{"compound": "calcium manganese silicide (CaMnSi)", "space_group": "P4/nmm, No. 129", "system": "+1.5% uniaxial strain along [001]", "method": "PBE", "magnetization M [μ_B/atom]": 0.66}
{"compound": "1T-hafnium diselenide", "space_group": "P-3m1, No. 164", "method": "SCAN", "remark": "doubtful: it includes the strain energy of another functional's geometry", "enthalpy of formation [eV per atom]": -1.47}
{"compound": "Cs2VPbI6", "space_group": "Fm-3m", "method": "LAK", "magnetization M [μ_B/atom]": 0.30}
{"compound": "SnHf3O8", "space_group": "P3m1", "system": "-2% biaxial strain in the (10-10) plane", "method": "PBEsol", "cell volume per atom [Å³/atom]": 29.2}
{"compound": "KLaSiS4", "space_group": "P21/m", "system": "-1.5% uniaxial strain along [100], other dimensions held", "method": "PBEsol", "calculated direct band gap [eV]": 2.543}
{"compound": "chromium vanadium oxide (CrVO3)", "space_group": "R3c, No. 161", "method": "PBE", "calculated E_g [eV]": 0.00}
{"compound": "As2 Cl2 Mo1 Ta1", "space_group": "P-6m2, No. 187", "method": "PBE+D3(BJ)", "cell volume per atom [Å³/atom]": 18.5}
{"compound": "magnesium nickel phosphide (Mg5Ni9P7)", "space_group": "P-6, No. 174", "method": "PBE", "magnetization M [μ_B/atom]": 0.00}
{"compound": "H2CdGeO4", "space_group": "Pm", "method": "GW (G0W0 from PBE)", "calculated direct band gap [eV]": 3.221}
{"compound": "rock salt scandium nitride", "method": "LDA", "cell volume per atom [Å³/atom]": 10.9, "experiment": "volume = 10.94 Å³/atom (diffraction)"}
{"compound": "Nb3W4Mo", "space_group": "Cmm2", "system": "+1% biaxial strain in the (001) plane", "method": "LAK", "calculated E_g [eV]": 0.00}
{"compound": "Lu-Co-Ni compound LuCo4Ni", "space_group": "P-6m2, No. 187", "method": "MACE-MPA-0 (machine-learned potential)", "elastic stiffness constant C44 [GPa]": 64.45}
{"compound": "potassium platinum nickel hydride (K4PtNiH4)", "space_group": "P4/mmm, No. 123", "system": "-1% uniaxial strain along [110]", "method": "B3LYP", "calculated E_g [eV]": 1.24}
{"compound": "tungsten disulfide", "system": "freestanding sheet, -1% biaxial strain in its plane", "method": "HSE06", "IP [eV]": 6.05}
{"compound": "Cu3In2GaO6", "space_group": "P-3m1", "method": "WC", "effective mass of electrons [m0]": 0.48}
{"compound": "Cs2NaLaCl6", "space_group": "P4/mmm", "system": "at 2 GPa", "method": "MACE-MPA-0 (machine-learned potential)", "cell volume per atom [Å³/atom]": 32.2}
{"compound": "tin monoxide", "system": "freestanding sheet", "method": "LDA", "remark": "doubtful: it relaxed to a cell whose proportions differ from the given one's by over 8%", "calculated E_g [eV]": 2.19}
{"compound": "Ge3 Ni3 Pt1 Si1", "space_group": "Pm, No. 6", "system": "-0.8% biaxial strain in the (001) plane", "method": "PBEsol", "DOS within ~0.2 eV of E_F [states/eV per atom]": 0.329, "strain energy [meV/atom]": 1.532, "⟨σ_∥⟩ (tension positive) [GPa]": -2.062}
{"compound": "As2 O8 Si1 W1", "space_group": "Pm, No. 6", "method": "PBE0@PBE", "calculated direct band gap [eV]": 4.477}
{"compound": "tungsten molybdenum silicide (W2MoSi6)", "space_group": "C222, No. 21", "system": "-0.5% uniaxial strain along [001]", "method": "optB88-vdW", "strain energy [meV/atom]": 0.338, "σ_uniaxial (tensile > 0) [GPa]": -1.579}
{"compound": "tantalum titanium silicide (TaTi3Si4)", "space_group": "Pmmm, No. 47", "method": "PBE", "enthalpy of formation [eV per atom]": -0.46}
{"compound": "lanthanum scandium tantalum oxide (La2ScTaO7)", "space_group": "Cmmm, No. 65", "method": "PBEsol", "remark": "doubtful", "effective mass of electrons [m0]": 0.65}
{"compound": "SnPtS3Se", "space_group": "P3m1", "system": "+1.6% biaxial strain in the (0001) plane", "method": "PBEsol", "calculated E_g [eV]": 0.37}
{"compound": "CuAu-ordered Ga2PAs", "system": "-3% biaxial strain in the (001) plane, other dimensions held", "method": "SevenNet-0 (machine-learned potential)", "strain energy [meV/atom]": 19.08, "⟨σ_∥⟩ (tension positive) [GPa]": -4.879}
{"compound": "cadmium mercury telluride (CdHgTe2)", "space_group": "P-4m2, No. 115", "system": "at 2 GPa", "method": "HSE06", "calculated E_g [eV]": 0.74}
{"compound": "Mo4SeTe7", "space_group": "P3m1", "system": "+0.5% biaxial strain in the (0001) plane", "method": "rev-vdW-DF2", "cell volume per atom [Å³/atom]": 24.9}
{"compound": "CaSrTi2O6", "space_group": "P4mm", "method": "PBE+U", "remark": "doubtful", "cell volume per atom [Å³/atom]": 12.1}
{"compound": "magnesium scandium niobium oxide (Mg4ScNbO8)", "space_group": "I-4, No. 82", "method": "PBE", "remark": "doubtful", "m_h* (harmonic average over directions) [m0]": 5.545}
{"compound": "Li1 Na1 Sb2 Se4", "space_group": "Pmm2, No. 25", "method": "r2SCAN", "cell volume per atom [Å³/atom]": 24.8}
{"compound": "C2 Si1 W1", "space_group": "P63mc, No. 186", "method": "revPBE", "remark": "doubtful: it includes the strain energy of another functional's geometry", "enthalpy of formation [eV per atom]": 0.29}
{"compound": "CoNiGeSi", "space_group": "Pmm2", "system": "-3% biaxial strain in the (100) plane", "method": "optB86b-vdW", "remark": "doubtful: it relaxed to a cell whose proportions differ from the given one's by over 8%", "cell volume per atom [Å³/atom]": 11.9}
{"compound": "zinc blende gallium antimonide", "space_group": "F-43m, No. 216", "method": "PBEsol+D3(BJ)", "remark": "without LO-TO splitting", "maximum zone-center phonon frequency (no LO-TO splitting) [cm-1]": 233, "experiment": "highest zone-centre phonon = 226 cm⁻¹ (by Raman scattering, on a bulk sample)"}